Computed values

With DFT-r2SCAN, we obtain for Y₂Ir₂In (Immm, #71) ((100) biaxial strain, ε = +1.5%) a maximum first-shell Ir–neighbour separation r_max of 3.399 Å and an ε_⊥ (normal to the (100) plane) of -1.523 %.
Calculations on FeGa₂Si (P6₃/mmc, #194) with DFT-PBEsol yield a mean atomic volume of 13.4 Å3/atom.
With TM, we obtain for B11 TiAg a formation enthalpy of -0.05 eV per atom. When it is measured, the formation enthalpy is -3.199 kJ/mol (powder, direct synthesis calorimetry).
Calculations on ordered Ba₀.₅Sr₀.₅In₂S₂Se₂ (C222, #21) (4 GPa) with DFT-HSE06 yield a theoretical electronic band gap of 3.11 eV.
With DFT-HSE06, we obtain for La2Ni3Ge (R-3m) (remark: doubtful: it relaxed to a cell whose proportions differ from the given one's by over 8%) a mean atomic volume of 17.6 Å3/atom.
Calculations on Sc3Ir2In3 (P-62m) (on the lattice of Ti3Ir2In3) with HISS yield a theoretical electronic band gap of 0.00 eV.
Calculations on ordered Hf₀.₇₅Ti₀.₂₅P (P3m1, #156) with r2SCAN+SOC yield a formation enthalpy of -1.40 eV per atom.
With DFT (LDA), we obtain for Sn₆SiC (P3m1, #156) (+1.5% equibiaxial strain in (0001), other strain components zero) a mean density of states in a window of roughly ±0.2 eV centred on E_F of 0.277 states/eV per atom.
Calculations on Ca₂Y₂AgAuSe₂Te₄ (Amm2, #38) with vdW-DF3-opt1 (remark: doubtful) yield a conduction-band effective mass of 0.33 mₑ.
Calculations on Co₂RhNi₃Mg₆ (Immm, #71) ((001) biaxial strain, ε = -1%) with r2SCAN+SOC yield a mean density of states in a window of roughly ±0.4 eV centred on E_F of 0.630 states/eV per atom, a ΔE vs. the undeformed cell of 2.026 meV/atom and a mean in-plane normal stress in the tension-positive convention of -2.415 GPa.
With DFT-r2SCAN, we obtain for YNbN₂ (P6₃/mmc, #194) a lowest ω_opt(Γ) (< 0 if imaginary) of 115.6 cm^-1.
Calculations on Ta₂NbN₃ (Ima2, #46) with DFT-HSE06 yield a mean density of states in a window of roughly ±0.4 eV centred on E_F of 0.084 states/eV per atom.
With OFR2, we obtain for CuRh3Al4 (Pmmm) a mean atomic volume of 13.1 Å3/atom.
Calculations on LaPtNiSi (R3m) with DFT-PBEsol yield a Debye characteristic temperature from elastic data of 231.6 K.
Calculations on BaPdAgGa (R3m) with DFT-r2SCAN yield a 300 K lattice-scattering resistivity in the basal plane of 18.18 μΩ·cm, a phonon-limited electrical resistivity ρ_c at 300 K of 158.1 μΩ·cm, an electron-phonon interaction constant lambda of 0.568 and an electronic mean free path ℓ at 300 K of 5.678 nm.
With DFT-PBEsol, we obtain for LaSnC (P4/nmm, #129) a lowest ω_opt(Γ) (< 0 if imaginary) of -43.16 cm^-1.
With DFT (LDA), we obtain for zircon (ZrSiO₄) a mean atomic volume of 10.7 Å3/atom. Experiment gives it a volume of 10.94 Å³/atom (diffraction).
Calculations on ScInS₂ (P6₃/mmc, #194) ((0001) biaxial strain, ε = -4.5%) with N12 yield a lowest ω_opt(Γ) (< 0 if imaginary) of 23.13 cm^-1.
Calculations on ordered Rb₀.₅Na₀.₅AgTe (P3̄m1, #164) with vdW-DF3-opt2 yield a formation enthalpy of -0.58 eV per atom.
With r2SCAN+SOC, we obtain for trigonal BaSi₂ a mean atomic volume of 25.5 Å3/atom. Experimentally, BaSi2 (P-3m1) has a volume of 25.20 Å³/atom (diffraction).
With DFT (LDA), we obtain for Ba2Cu2HfSe4S (Cm) (remark: doubtful: it includes the strain energy of another functional's geometry) a ΔE_mix vs. C2/m Ba₂Cu₂HfS₅ and C2/m Ba₂Cu₂HfSe₅ of 7.799 meV/atom.
With HISS, we obtain for MgHg2ZnTe4 (R3m) a mean atomic volume of 32.8 Å3/atom.
Calculations on ordered Ba₀.₂Sr₀.₂Ca₀.₆O (Cm, #8) with DFT-PBEsol yield an incompressibility of 96 GPa.
With optB88-vdW, we obtain for Rb2AuAgSe2 (C2/m) a lowest ω_opt(Γ) (< 0 if imaginary) of 17.05 cm^-1.
Calculations on LaZnAl (P4/nmm) with WC yield a mean density of states in a window of roughly ±0.2 eV centred on E_F of 0.851 states/eV per atom.
With HSE06+D3(BJ), we obtain for Nb₃Te₂ (I4/mmm, #139) ((001) biaxial strain, ε = -2%) (remark: without LO-TO splitting) a highest phonon wavenumber at q = 0 (without LO–TO splitting) of 289 cm^-1.
Calculations on wurtzite ZnS (P63mc) with EV93 yield an ε_∞ (isotropic average) of 5.263, a directionally averaged long-wavelength refractive index of 2.294 and a birefringence (n_e − n_o) of 0.024. Experimentally, ZnS (phase not stated) has an electronic permittivity of 5.14 (298 K) and a refractive index of 2.4 (at 532 nm). Experimentally, ZnS (wurtzite, P63mc) has a size of the birefringence of 0.02.
Calculations on CsVCl₆ (F4̄3m, #216) with DFT-HSE06 (remark: doubtful: two programs disagree under PBEsol) yield a mean atomic volume of 35.3 Å3/atom.
Calculations on YZr₂Rh (P4mm, #99) with DFT (LDA) yield a mean density of states in a window of roughly ±0.2 eV centred on E_F of 1.251 states/eV per atom and an average electron speed at the Fermi level of 2.615 10⁵ m/s.
With MS2, we obtain for V₄ZnAlC₂ (P6̄m2, #187) a theoretical electronic band gap of 0.00 eV.
With DFT-r2SCAN, we obtain for In₂Al₅As₄Bi₃ (R3m, #160) (-1.6% [11̄00] uniaxial strain) (remark: without LO-TO splitting) a highest phonon wavenumber at q = 0 (without LO–TO splitting) of 364 cm^-1.
With DFT-PBEsol, we obtain for ordered K₁.₅Rb₀.₅PdH₂ (Amm2, #38) a formation enthalpy of -0.23 eV per atom.